[LDA] MgZnRh4O8 in F-43m: volume = 10.7 Å³ per atom
[r²SCAN] Ti9WGe6 in #38, neutral antisite W on the Ti sublattice (WTi) (site 4 of 4), 32-atom host supercell, chemical potentials taken from the elemental phases (remark: doubtful: it includes the strain energy of another functional's geometry): ΔEf = 1.69 eV
[HSEsol] HfSiSe(100) surface in #129, 7.2 Å thick film: theoretical direct gap Eg,dir = 0.227 eV
[r²SCAN] SrPd2Ge2(100) surface in #139, 4.4 Å thick film: γ_surf = 0.96 J m-2
[GGA-PBE] CuAlSnO4 in #74, neutral Cu self-interstitial (Cu_i), 28-atom supercell: maximum host-atom displacement = 0.505 Å
[LAK] Mg2Ge3O8, (100)-oriented film, approximately 10 Å thick, indexed in the ordered unit cell, with Sn on the outermost Mg sites: ionization energy = 6.35 eV
[LDA] InGa3B2P6 in #156, Ge-on-Ga substitution (GeGa) (site 2 of 3), sublattice concentration 1/9: theoretical electronic gap between occupied and empty levels = 0.000 eV
[GGA-PBEsol] In2Bi(11-20) surface in #187, 8.1 Å thick film: E_vac − EF = 3.76 eV
[PET-OMAD-S (machine-learned potential)] Li3Cd in Fm-3m, (110) surface, 9.3 Å film: γ_surf = 0.55 J m-2
[r²SCAN] AuCu3-type LaBi3: theoretical density = 10.12 g/cc, ⟨dNN⟩ = 3.541 Å, a-axis length = 5.008 Å, mean Bi–neighbor distance (12 nearest neighbors) = 3.541 Å; vs expt.: a = 4.99 Å
[GGA-PBE] BiFe2AlO6 in R3, neutral Al-on-Fe antisite (site 1 of 2), 40-atom cell: mean radial shift ⟨Δr⟩ of the defect's first neighbours (negative if inward) = -0.091 Å, maximum host-atom displacement = 0.176 Å
[PBE+D3(BJ)] low quartz (SiO2), (0001) slab, 9.1 Å thick film: theoretical direct gap Eg,dir = 3.860 eV; vs expt.: bulk SiO2 (P42/mnm): optical gap = 8.75 eV (single crystal, 290 K, optical absorption threshold)
[GGA-PBEsol] Cd4P6ICl in #5 (remark: doubtful: differences from other cells or methods may come from unequal k-meshes, smearings or other settings): static k value = 16.6
[GGA-PBEsol] HfTiCSi in #6, In-on-Si substitution (InSi) (6-fold site), sublattice concentration 1/8: density of states within about 0.4 eV of the Fermi energy = 0.436 states/eV per atom
[PET-OMAD-S (machine-learned potential)] GaAl2Sb3 in #156, neutral antisite Ga on the Al sublattice (GaAl) (site 2 of 2), 24-atom host supercell, chemical potentials taken from the elemental phases: ΔEf = 0.00 eV
[LDA] GaSe in P-6m2, sheet, 1 layer: theoretical energy gap = 2.16 eV; vs expt.: GaSe (two tetralayers, P-6m2): band gap = 3.0 eV (few layers, film, 2 layers, 77 K, STS)
[LDA] TaMo4(110) surface in #87, 5.0 Å thick film: theoretical energy gap = 0.00 eV
[revPBE] NaCrSe2(11-20) surface in #166, 7.6 Å thick film: electron affinity (EA) = 3.99 eV
[GGA-PBE] Ti2TaPd3Ge3 in #38: formation energy per atom = -0.55 eV atom⁻¹
[HSEsol] NaBiO2 in P21/m, (001) surface, 19.4 Å film (remark: doubtful: the cells may differ in a second way, such as a distortion that only some of them made, so their differences needn't come from the stated change): ionization energy = 4.85 eV
[HSE06] Hf2Zr2S4TeSe3, 2D sheet: electron affinity (EA) = 4.97 eV
[rVV10] Ge2SbAlTe5 in #156, Zn-on-Al substitution (ZnAl), sublattice concentration 1/4: ΔE_sub = 0.35 eV
[MACE-MPA-0 (machine-learned potential)] Sn2SiGeO8 in Immm: Voigt–Reuss–Hill shear modulus = 113.0 GPa, E_VRH = 286.3 GPa, highest phonon frequency at q = 0 for the cell used in the calculation = 777.2 cm^-1, SnGeO4–SnSiO4 mixing energy (Cmmm endmembers as reference) = 2.443 meV/atom
[GGA-PBEsol] CaCN2(11-20) surface in #166, 7.4 Å thick film: ionization energy = 4.59 eV
[PET-OMat-S (machine-learned potential)] rock-salt ScN(001) surface, 8.9 Å thick film: γ_surf = 1.16 J m-2
[GGA-PBEsol] HfZrO4 in P21/c, (001) surface, 8.1 Å film: electron affinity (EA) = 3.15 eV
[GGA-PBEsol] NiAs-type ZrTe in P63/mmc, Hf substituting for Zr, 1 in 18: density of states within about 0.4 eV of the Fermi energy = 0.427 states/eV per atom
[r²SCAN] YSc3B8 in #191: formation energy per atom = -0.81 eV atom⁻¹
[GGA-PBEsol] Ga2LuScO6 in #8: volume = 11.7 Å³ per atom
[HSE06] YScInN3, (010)-oriented film, approximately 7 Å thick, indexed in the ordered unit cell, with Al on the outermost Y sites: electron affinity (EA) = 3.53 eV
[SevenNet-l3i5 (machine-learned potential)] Hf4Nb2C3N3 in Pm, neutral Nb vacancy (next to 4 C and 2 N), 24-atom cell, from the pure elements: ΔEf = 3.99 eV
[GGA-PBEsol] Cu3Sn(0001) surface in #194, 8.4 Å thick film (remark: doubtful: the k-mesh, or the interpolation on it, may be too coarse): E_vac − EF = 4.62 eV